Simulation summary

compound; space group; functional; result; experiment
PdClF; P21, No. 4; HSE06; calculated energy gap 2.39 eV; -
rock-salt RbBr; Fm-3m; a learned potential, at 300 K with vibrations, on a structure that the potential relaxed and DFT didn't; volume at 300 K from a machine-learned potential including vibrational effects 40.80 Å³/atom; volume = 40.65 Å³/atom (diffraction)